[r2SCAN] BaMg2AgZn in I4mm: E_f = -0.18 eV/atom
[HSE06] Fe2Pt3Ni in P4/mmm (remark: doubtful: it includes the strain energy of another functional's geometry): E_f = -0.43 eV/atom
[PBEsol+D3] hexagonal NaSe in P63/mmc: E_f = -0.84 eV/atom [experiment: formation enthalpy -1.005 eV/atom (reaction calorimetry in liquid ammonia)]
[LDA] monoclinic Bi5SbS4Te5 in Cm, nanosheet, 1 monolayer (remark: doubtful: it includes the strain energy of another functional's geometry): E_f = -0.17 eV/atom
[rev-vdW-DF2] Zr4SiGeAs2Te4 in I-42m: E_f = -0.85 eV/atom
[PET-MAD-S 1.6 (machine-learned potential)] tetragonal NbW4Mo5 in P4/mmm: E_f = -0.03 eV/atom
[PBEsol] orthorhombic WNiIrCo in Ama2: E_f = -0.16 eV/atom
[PET-OMat-S (machine-learned potential)] monoclinic Hf3ZrTa4Nb4 in Cm: E_f = 0.06 eV/atom
[PBEsol] Pd2NiF8 in C2/m (remark: not the ground state): E_f = -1.32 eV/atom
[r2SCAN] tetragonal Cs2NiPdC4N4Br2 in I4/mmm: E_f = -0.47 eV/atom
[PBEsol] monoclinic Ba3SrSn2O8 in Cm: E_f = -2.49 eV/atom
[r2SCAN] trigonal TiMo3Ga2C2 in P3m1: E_f = -0.38 eV/atom
[PBEsol] triclinic Sr3Tl6As4P2 in P-1: E_f = -0.39 eV/atom
[PET-OMat-S (machine-learned potential)] monoclinic Nb4Pd9Pt3 in Cm: E_f = -0.52 eV/atom
[HSE06] monoclinic Ca4Ir2Rh2AlGa in C2: E_f = -0.66 eV/atom
[r2SCAN] monoclinic LaSeO3F in P21/m: E_f = -2.54 eV/atom